DFT results

Br6PuSrTl (space group P-31c) by r²SCAN+U -> volume 39.9 Å³/atom
Al2BaGe2 (space group I4/mmm) by r2SCAN -> volume 23.3 Å³/atom [lab value: volume = 23.56 Å³/atom (diffraction)]
Au8Sn3Bi3 (space group C2/m) by r2SCAN -> volume 23.8 Å³/atom
Mg2Pd9Ta (space group P4/mmm) by r2SCAN -> volume 15.2 Å³/atom